Calculated properties

At the r2SCAN+rVV10 level, neptunium-237 Mössbauer spectra of Cs₅NpSe₆ (space group C2/m, no. 12) shows an isomer shift against NpAl2 (Np) of -25 mm/s.

Experimentally, AgF (Fm-3m) has a band gap of 2.8 eV (4.8 K). At the DFT-HSE06 level, AgF (space group Pm-3m) shows a calculated band gap of 1.33 eV.

According to DFT-r2SCAN, Pt₆GaSi (space group I4̄2m, no. 121) has a plasma frequency of 3.49 eV, a rms Fermi velocity of 3.55 ×10⁵ m/s, a resistivity times mean free path of 15.3 ×10⁻¹⁶ Ω m², a lowest plasma frequency of 3.19 eV, a highest plasma frequency of 3.63 eV and a resistivity times mean free path along best axis of 14.2 ×10⁻¹⁶ Ω m².

According to DFT-r2SCAN, Zn (space group C2/m, no. 12) has an electrons per atom (filled shells, Zn 3d) of 10 and a band centre from the Fermi level (filled shells, Zn 3d) of -8.02 eV.

At the DFT-r2SCAN level, Na2CaGdF8 (space group I-4m2) shows a nearest neighbours (Gd–F) of 2.28 Å, a nearest neighbours (Ca–F) of 2.34 Å and a nearest neighbours (Na–F) of 2.39 Å.

At the DFT-r2SCAN level, Mg₆Pt₅Au (space group Cmmm, no. 65) shows a nearest neighbours (Mg–Pt) of 2.72 Å and a nearest neighbours (Mg–Au) of 2.79 Å.

At the r2SCAN+U+rVV10 level, KCrBr₂F (space group P4/mmm, no. 123) shows a nearest neighbours (Cr–F) of 1.96 Å, a nearest neighbours (Cr–Br) of 2.72 Å and a nearest neighbours (K–Br) of 3.35 Å.

At the r2SCAN+rVV10 level, Re₂NS₂Cl₁₁ (space group C2/c, no. 15) shows a distance to the next valence band of its spin of 0.00 eV.